First-principles data

formula & space group & case & functional & remark & result & experimental value \\
\hline
B31 NiSi & - & (100)-oriented surface, slab thickness = 5.1 Å & PBE & - & D(E) averaged from about 0.2 eV below to about 0.2 eV above EF 0.731 states/eV per atom & - \\
rhombohedral ClNZr & R-3m & two-dimensional (2D) nanosheet, number of layers: 1 & vdW-DF-cx & - & cleavage energy 0.25 J/m^2 & - \\
tetragonal CMo2NTi2 & I-4m2 & (100)-oriented surface, slab thickness = 8.4 Å & PET-OMAD-S (machine-learned potential) & - & surface energy per unit area 2.08 J/m^2 & - \\
orthorhombic ordered PbS0.2Se0.8 & Immm & (010)-oriented surface, slab thickness = 12.4 Å & PBEsol & - & valence band maximum below the vacuum level 4.55 eV & - \\
HfSi2 & Fddd & (100) surface, 5.1 Å film & PBE & - & D(E) averaged from about 0.2 eV below to about 0.2 eV above EF 0.441 states/eV per atom & - \\
MnP-type GeRh & - & (001)-oriented surface, slab thickness = 13.0 Å & vdW-DF-cx & doubtful: it includes the strain energy of another functional's geometry & surface energy per unit area 1.89 J/m^2 & - \\
AuInSn & C2/m & - & PET-OMAD-S (machine-learned potential) & - & heat of formation -0.13 eV/atom & - \\
bcc Fe & - & - & PBE & - & cell length a 2.831 angstrom & a = 2.867 Å (bcc, 298 K, X-ray diffraction) \\
BiBr6In & - & two-dimensional (2D) nanosheet & LAK & - & valence band maximum below the vacuum level 7.45 eV & - \\
hexagonal CsLiS & P6_3/mmc & (11-20)-oriented surface, slab thickness = 8.5 Å & PBEsol & - & electron affinity (EA) 1.56 eV & - \\
rhombohedral Sb2Te3 & R-3m & two-dimensional (2D) nanosheet, number of layers: 1 & LDA & - & electron affinity (EA) 4.36 eV & - \\
Cd3S2Se & P3m1 & - & LDA & doubtful: it includes the strain energy of another functional's geometry & heat of formation -0.59 eV/atom & - \\
monoclinic ordered Hf0.125Zr0.875C & C2/m & - & PBEsol & - & D(E) averaged from about 0.4 eV below to about 0.4 eV above EF 0.161 states/eV per atom & - \\
rhombohedral AgAl & R-3m & (11-20)-oriented surface, slab thickness = 5.8 Å & WC & - & WF 3.86 eV & - \\
B20 GeRu & - & (001)-oriented surface, slab thickness = 9.7 Å & BLYP & - & WF 4.26 eV & - \\
tetragonal Ni2P2Th & P4/nmm & Ba-on-Th substitution, 12.5% Ba-doped & r²SCAN+rVV10 & - & D(E) averaged from about 0.4 eV below to about 0.4 eV above EF 0.389 states/eV per atom & - \\
orthorhombic CoFeNi & Imm2 & - & PET-OMat-S (machine-learned potential) & - & G_VRH 69.34 GPa; Young's modulus E in the Hill approximation 183.0 GPa; Poisson's ratio (Voigt–Reuss–Hill average) 0.320; speed of sound (longitudinal, polycrystalline) 5.500 km/s; vt (polycrystal) 2.830 km/s; ΘD (elastic) 423.1 K & CoFeNi (alloy, Fm-3m): Poisson's ratio = 0.34 (isotropic average from single-crystal sound velocities); CoFeNi (Fm-3m): shear modulus = 60 GPa (polycrystal), Young's modulus = 162 GPa (polycrystal) \\
orthorhombic CN2Zr3 & Immm & - & LDA & - & calculated band-gap energy 0.00 eV & - \\
orthorhombic CoNiP2 & Pmma & - & PET-OMat-S (machine-learned potential) & - & V/N 12.2 Å^3/atom & - \\
InAlSb2 & R3m & - & PET-OMat-S (machine-learned potential) & - & heat of formation -0.11 eV/atom & - \\
WMo2C3 & P-6m2 & Nb substituting for Mo, 1 in 8 & MACE-MPA-0 (machine-learned potential) & - & substitutional energy -0.24 eV & - \\
monoclinic ordered Ga0.25Al0.75P0.25As0.75 & Pm & - & PBEsol & - & cell length a 6.514 angstrom; b 3.966 angstrom; c-axis lattice parameter 6.861 angstrom & - \\
α-OSn & - & two-dimensional (2D) nanosheet, 2-layer & PBE+D3(BJ) & - & cleavage energy 0.57 J/m^2 & - \\
tetragonal ordered RuGa0.5Al0.5 & P4/mmm & neutral antisite Ru on the Al sublattice, vs. pure elements, 32 atoms/cell & PBEsol & - & formation enthalpy 2.35 eV & - \\
LiBeAs & P4/nmm & - & HSE06 & - & calculated band-gap energy 1.66 eV & - \\
rhombohedral MoRb4S3Se & R3m & - & PBE & - & heat of formation -0.86 eV/atom & - \\
ClCu & - & (110) thin film, thickness ≈ 9 Å, Br substituted for the outermost Cl & PBEsol & - & valence band maximum below the vacuum level 5.12 eV & - \\
orthorhombic CNTaW & Pmm2 & neutral N-site vacancy, 32-atom host supercell & PBEsol & - & mean outward relaxation of the nearest neighbours around the defect 0.009 angstrom; largest displacement of a host atom 0.021 angstrom & - \\
alpha-SnS & Pnma & - & r²SCAN+rVV10 & - & V/N 24.6 Å^3/atom & volume = 24.31 Å³/atom (diffraction) \\
tetragonal N4NbTi3 & I4/mmm & (100)-oriented surface, slab thickness = 10.7 Å & optB88-vdW & doubtful: it includes the strain energy of another functional's geometry & surface energy per unit area 1.59 J/m^2 & - \\
AlB2-type B2Hf & - & neutral Hf-site vacancy, 24-atom supercell, Hf-rich conditions & PBEsol & - & formation enthalpy 5.90 eV & - \\
hcp Ir & - & (0001)-oriented surface, slab thickness = 11.1 Å & vdW-DF-C09 & doubtful: it includes the strain energy of another functional's geometry & surface energy per unit area 3.10 J/m^2 & - \\